| Crystal | Space group | System | Theory | Remark | Result | measured |
|---|---|---|---|---|---|---|
| sinoite (Si2N2O) | - | at 3 GPa | PBEsol | - | longest center-to-vertex distance in the O coordination polyhedron 1.630 Å; relative volume change -2.506 % | - |
| WC-type NbN | P-6m2 | -2% uniaxial strain along [11-20] | LDA | - | N(E) within ~0.2 eV of EF 0.116 states/eV per atom; directionally averaged bare plasma frequency 1.890 eV; orientationally averaged ρλ figure of merit 51.70 10⁻¹⁶ Ω m²; elastic strain energy 7.522 meV atom⁻¹; uniaxial stress (tension positive) -11.35 GPa | NbN (Fm-3m): plasma energy = 9.15 eV (film, Drude-Lorentz fit to a published dielectric function) |
| wurtzite MgSe | - | - | PBEsol | - | atomic volume 26.1 Å³/atom | - |
| IrO2 | P42/mnm | +2.4% biaxial strain in the (001) plane | PBEsol | - | 300 K lattice-scattering resistivity in the basal plane 8.137 μΩ·cm; phonon-limited electrical resistivity ρc at 300 K 14.27 μΩ·cm; electron-phonon mass enhancement parameter λ 0.168; 300 K electron mean free path 13.92 nm | unstrained IrO2 (rutile, P42/mnm): resistivity = 28 μΩ cm (single crystal, in the basal plane, 300 K, resistivity), resistivity = 49 μΩ cm (single crystal, along c, 300 K, resistivity) |
| cubic Zn2AuGe (zinc gold germanide) | F-43m | - | PBEsol | doubtful: the cell is unstable against strain in DFT | elastic stiffness c11 71.49 GPa; elastic stiffness c12 107.0 GPa; elastic stiffness c44 -8.98 GPa | - |
| Ag | - | - | LDA | - | atomic volume 16.2 Å³/atom | volume = 16.87 Å³/atom (diffraction) |
| cubic TiNb3H8 (titanium niobium hydride) | Pm-3m | - | PET-OMAD-S (machine-learned potential) | - | maximum zone-centre phonon frequency ω_max of the modelled cell 1285 1/cm; mixing enthalpy with respect to Fm-3m TiH2 and Fm-3m NbH2 -5.360 meV atom⁻¹ | - |
| tetragonal MgZnTe2 (magnesium zinc telluride) | P-4m2 | biaxially strained by +0.5% in the (001) plane | PBEsol | - | lattice strain Δd/d0 of the (001) planes -0.604 % | - |
| GaAs (gallium arsenide) | - | uniaxial ε_[110] = +2.4%, ε⊥ = 0 | PBEsol | doubtful: the gap is so narrow that the bands may be crossed or inverted | calculated energy gap 0.14 eV | unstrained GaAs (cubic, F-43m): band gap = 1.42 eV (direct) |
| NiMo | Pm-3m | - | PBEsol | - | ΔHf 0.28 eV per atom | - |
| O3-NaScO2 | - | - | PW91 | - | atomic volume 11.9 Å³/atom | volume = 11.77 Å³/atom (diffraction) |
| Pd | - | +2.25% biaxial strain parallel to (001), zero out-of-plane strain | PBEsol | - | N(E) within ~0.2 eV of EF 2.228 states/eV per atom; avg. Fermi velocity vF 2.849 10⁵ m/s; directionally averaged bare plasma frequency 7.155 eV; basal-plane Drude plasma energy ħω_p 7.147 eV; unscreened plasma frequency along c 7.172 eV; orientationally averaged ρλ figure of merit 4.158 10⁻¹⁶ Ω m² | unstrained Pd (Fm-3m): plasma energy = 6.5 eV (crystalline, Drude range up to 0.16 eV, damping 0.16 eV, optical), plasma energy = 5.67 eV (from infrared Drude fit, optical), plasma energy = 6.5 eV (crystalline, Drude fit) |